Simulation summary

vacancy-ordered double perovskite Rb2TiCl6 [No. 225] by HSEsol → V/N 27.2 Å^3/atom; vs experiment: volume = 27.13 Å³/atom (diffraction)
NiCo2O2(BO3) [No. 10] by r2SCAN → V/N 9.0 Å^3/atom